evGW0@PBEsol predicts that NaBrF2 [P63/mmc] (at 8 GPa) has a calculated band gap of 4.77 eV.

B3LYP predicts that InGa₅N₆ [P3m1, trigonal] has a calculated band gap of 2.40 eV.

LDA+SOC predicts that NbSnS₂Se₂ [P6̄m2, hexagonal] (at 0.5 GPa) has a calculated band gap of 0.00 eV.

DFT-r2SCAN predicts that AgLaYAl [F4̄3m, cubic] has a calculated band gap of 0.00 eV.

DD-r²SCANH predicts that AlHCl [I4/mmm, tetragonal] has a calculated band gap of 4.14 eV.

TASK predicts that Zn2Cd3SeS4 [Cm] has a calculated band gap of 2.69 eV.

DD-RSH-CAM gives Rb₂ZrCl₂Br₄ [C2/m, monoclinic] a calculated band gap of 5.68 eV.

SCAN predicts that Ga₂SbSe₄ [I4/m, tetragonal] (in the unit cell of Ga₂SbS₄) has a calculated band gap of 0.00 eV.

DD-PBE0 gives SnPt₂S₄Se₂ [P3m1, trigonal] (under uniaxial strain of -3% in the [11̄00] direction) a calculated band gap of 0.76 eV.

DFT-HSE06 predicts that Sr₂Ta₂O₇ [Cmcm, orthorhombic] (at 20 GPa) has a calculated band gap of 4.06 eV. As measured, Sr2Ta2O7 (Cmcm) at ambient pressure has a band gap of 4.6 eV.

HSE12s predicts that TlInF₂ [Imma, orthorhombic] has a calculated band gap of 2.10 eV.

DFT-r2SCAN gives ordered Ta₀.₅Nb₀.₅ [Cmme, orthorhombic] (in the unit cell of TaW) a calculated band gap of 0.00 eV.

TM gives Sr₃OSe₂ [P3̄m1, trigonal] (in the unit cell of Sr₃OS₂) a calculated band gap of 1.86 eV.

DFT-HSE06 predicts that Mg₆Si₂N [Fm3̄m, cubic] has a calculated band gap of 0.00 eV.

DFT-HSE06 gives HgPb₂I₂Cl₂ [Cm, monoclinic] a calculated band gap of 2.27 eV.

DFT-HSE06 predicts that CaCuMgSi₂ [I4̄m2, tetragonal] has a calculated band gap of 0.00 eV.

DD-r²SCANH gives CsCdInBr₂Cl₄ [C2, monoclinic] a calculated band gap of 6.43 eV.

DFT-r2SCAN gives Ti₃S₄Se₂ [Cm, monoclinic] a calculated band gap of 0.00 eV.

DFT-HSE06 gives Sc₂IrCu [Fm3̄m, cubic] (biaxial ε_∥ = +2.4%, (110) plane) a calculated band gap of 0.00 eV.

DFT-PBEsol gives Mg₂HgO₃ [Pmmm, orthorhombic] a calculated band gap of 0.00 eV.

DFT-r2SCAN predicts that SnGe6C [P3m1] (+2.25% uniaxial strain along [0001], other dimensions held) has a calculated band gap of 0.00 eV.

DFT-r2SCAN predicts that Na₃Hg₂In₃Te₈ [P4̄, tetragonal] (at 1.5 GPa) has a calculated band gap of 0.96 eV.

DFT-HSE06 gives beta-MoGe₂ (shear strain of +4.5% between the [001] and [100] directions) a calculated band gap of 0.00 eV. As measured, unstrained MoGe2 (phase not stated) has a band gap of 0 eV (metallic, no gap).

r²SCAN+rVV10 gives Ca2Mg3Pd2 [C2/m] (-1% biaxial strain in the (001) plane) a calculated band gap of 0.00 eV.